Simulation summary

PBEsol run on rhombohedral sodium lithium indium bromide Na2LiInBr6 (No. 146) finished: ΔHf = -1.40 eV atom⁻¹
MACE-MPA-0 (machine-learned potential) run on rhombohedral LaNiCuGa intermetallic (No. 160), +3% uniaxial deformation along [1-100] finished: atomic volume = 19.3 Å3/atom
HSE06 run on tetragonal Cd2STe (No. 115) finished: computed direct band gap = 1.362 eV
PBEsol run on Li6AsSb (P-6m2) finished: atomic volume = 17.5 Å3/atom
HSEsol run on cubic tungsten germanide WGe (No. 198), -4.5% uniaxial deformation along [111] (remark: without LO-TO splitting) finished: highest optical phonon frequency at Γ = 335 cm⁻¹
AM05 run on tetragonal AlAsGa4P4 (No. 119) finished: ΔHf = -0.41 eV atom⁻¹
PBEsol run on tetragonal HfNbSn intermetallic (No. 107) finished: θD from the mean sound velocity = 307.7 K
revTPSS run on tetragonal Pb5SSe3Te (No. 107) (remark: doubtful: it includes the strain energy of another functional's geometry) finished: ΔHf = -0.49 eV atom⁻¹
PBEsol run on hexagonal Ag3Ga intermetallic (No. 187) finished: bulk modulus = 109 GPa
HSE06 run on Ga4PSb3 (Cm), -2.4% biaxial strain in the (001) plane, other dimensions held (remark: doubtful) finished: computed band gap = 0.23 eV
PET-OMat-S (machine-learned potential) run on orthorhombic Pt3Zn intermetallic (No. 65) finished: atomic volume = 15.2 Å3/atom [experimental value: Pt3Zn (Pm-3m): volume 14.75 Å³/atom (diffraction)]
PBEsol run on Hf2InGa (Amm2) finished: atomic volume = 19.7 Å3/atom
HSE06 run on tetragonal Ag2SiTe4Zn (No. 121) finished: electron band mass = 0.12 m₀
HSE06 run on rhombohedral barium indium oxide Ba3In4O9 (No. 148), cell parameters taken from Ba3Sc4O9 finished: computed direct band gap = 3.503 eV
PBEsol run on orthorhombic barium strontium calcium antimonide BaSr3Ca4Sb4 (No. 38) finished: S-wave velocity of the polycrystalline material = 2.385 km/s, θD from the mean sound velocity = 242.2 K
SevenNet-l3i5 (machine-learned potential) run on rhombohedral Al2As3In3Sb2 (No. 160) finished: ΔHf = -0.22 eV atom⁻¹
r2SCAN run on orthorhombic Pb2S2Se2Ti (No. 42) finished: hole effective mass mh* harmonically averaged over directions = 0.538 m₀
r2SCAN run on triclinic scandium lanthanum bismuth oxide Sc4La3BiO12 (No. 1), under biaxial strain of +1% in the (001) plane finished: atomic volume = 13.6 Å3/atom
HSE06 run on orthorhombic AlGa3N3Sb (No. 38) finished: atomic volume = 14.6 Å3/atom
vdW-DF3-opt1 run on Sr2PtH4 (I4/mmm), +2% biaxial strain in the (001) plane finished: lowest q = 0 optical phonon frequency ν_opt (minus sign if imaginary) = 82.73 cm⁻¹
r2SCAN run on tetragonal LaAuAl5 intermetallic (No. 123) finished: atomic volume = 20.1 Å3/atom
HSE06 run on orthorhombic rubidium gold iodide Rb2AuI (No. 63) (remark: without LO-TO splitting) finished: highest optical phonon frequency at Γ = 93 cm⁻¹
CHGNet 0.3.0+D3(BJ) (machine-learned potential) run on trigonal Be5MgS2Te4 (No. 156), +3% strain along [0001], no Poisson relaxation (remark: without LO-TO splitting) finished: highest optical phonon frequency at Γ = 585 cm⁻¹
PBEsol run on monoclinic strontium magnesium zirconium nitride Sr2MgZr3N6 (No. 12) (remark: doubtful: the cell and its end members may not have kept one structure) finished: formation energy referenced to the R-3m phases of SrZrN2 and MgZrN2 = 65.71 meV/atom